First-principles data

formula, symmetry, case, functional, remark, result, measured
Al1 B2, P6/mmm, -, DFT-PBEsol, -, lattice constant a 2.997 Å; lattice constant c 3.264 Å, "a = 3.009, c = 3.262 Å (Al1 B2 type)"
C1 Ge1 Si1 Sn1, P3m1, -, PET-OMat-S (machine-learned potential), -, formation energy 0.38 eV/atom, -
Cd2 O8 Sn3 (1 1 0), C2/m, 10.9 Å film, SCAN, doubtful: it includes the strain energy of another functional's geometry, surface energy 1.19 J/m2, -
L12 AuCu3, -, -, DFT-PBE, doubtful, mean Fermi velocity 8.294 10⁵ m/s, -
ordered Al0.6In0.4P0.6Sb0.4, Cm, -, DFT-PBEsol, -, volume 25.7 Å³/atom, -
Mo1 Ni1 P1, P-62m, "neutral phosphorus-on-molybdenum antisite, 27-atom cell", DFT-PBEsol, -, mean outward shift of the defect site's first shell of neighbours 0.012 Å; largest shift of a host atom 0.386 Å, -
SnSiGeO6, P1, "neutral O vacancy (site 5 of 6), 27-atom cell", DFT-PBEsol, -, mean outward shift of the defect site's first shell of neighbours -0.241 Å; largest shift of a host atom 0.446 Å, -
delta′-NbN (10-10), -, 5.2 Å film, DFT-PBEsol, -, density of states within about 0.2 eV of the Fermi level 0.771 states/eV per atom, -
Zr2SSe3, Cm, "neutral Se-on-S antisite, 36-atom cell, from the pure elements", DFT (LDA), doubtful: it includes the strain energy of another functional's geometry, formation energy 0.46 eV, -
Sb2 Se5 Sn2 (0 1 0), Cm, 11.8 Å film, DFT-r2SCAN, -, electron affinity 3.75 eV, -
BaNCSCl, P21/m, "(010) surface, 4.6 Å film", PBE0@PBE, -, computed band gap 6.08 eV, -
ordered Hf0.75Zr0.25O2, I-42m, "neutral oxygen-site vacancy (4-fold site), 24-atom cell, from the pure elements", SevenNet-l3i5 (machine-learned potential), -, formation energy 6.29 eV, -
beta-Si3N4, P63/m, "neutral H interstitial, 42-atom cell, Si-rich", DFT-PBE, -, formation energy 3.88 eV, -
Pb4TeSSe2, I4/mmm, "(100) surface, 12.3 Å film", r2SCAN+rVV10, -, ionization energy 4.37 eV, -
ordered SnS0.75Se0.75Te0.5, Pm, -, DFT-PBE, doubtful: it includes the strain energy of another functional's geometry, formation energy -0.23 eV/atom, -
SnGe3, R3m, "(11-20) surface, 4.2 Å film, hydrogen-capped", DFT-PBEsol, -, ionization energy 4.90 eV, -
PbBrI, R3m, "sheet, 1 layer", vdW-DF-cx, doubtful, ionization energy 6.65 eV, -
Ba1 F1 Li1 Te1 (1 0 0), P4/nmm, 6.7 Å film, DFT-PBE, doubtful: it includes the strain energy of another functional's geometry, surface energy 0.56 J/m2, -
Ga5AlAs6, R3, "S substituting for As (site 3 of 4), 1 in 12", DFT-PBEsol, doubtful: it includes the strain energy of another functional's geometry, substitution energy 0.24 eV, -
Bi1 Nb1 O6 Sn2, R3, -, rev-vdW-DF2, -, formation energy -1.85 eV/atom, -
ordered Ta0.375Nb0.625, Pmmm, -, DFT-r2SCAN, -, density of states within about 0.4 eV of the Fermi level 1.349 states/eV per atom, -
lonsdaleite-type Sn (0001), -, "15.4 Å film, hydrogen-capped", DFT (LDA), doubtful: it includes the strain energy of another functional's geometry, surface energy relative to the bulk and H2 molecules 0.330 J/m², -
2H-AlP, -, -, DFT-PBE, -, mean electronic relative permittivity 8.200, AlP (F-43m): electronic permittivity = 7.54
Cu1 Li2 O2 (0 1 0), Immm, 7.4 Å film, MACE-MPA-0 (machine-learned potential), -, surface energy 0.67 J/m2, -